SnO2 (P3121) | r2SCAN+D3(BJ) | average volume per atom: 15.9 Å³ per atom; vs expt.: SnO2 (P42/mnm): volume = 11.91 Å³/atom (diffraction)
Ga2 Se1 Te1, sheet, uniaxially strained by +3% along a shortest lattice vector | DFT (PBE) | strain energy: 4.933 meV per atom | in-plane uniaxial stress (+ tensile, − compressive): 1.574 N/m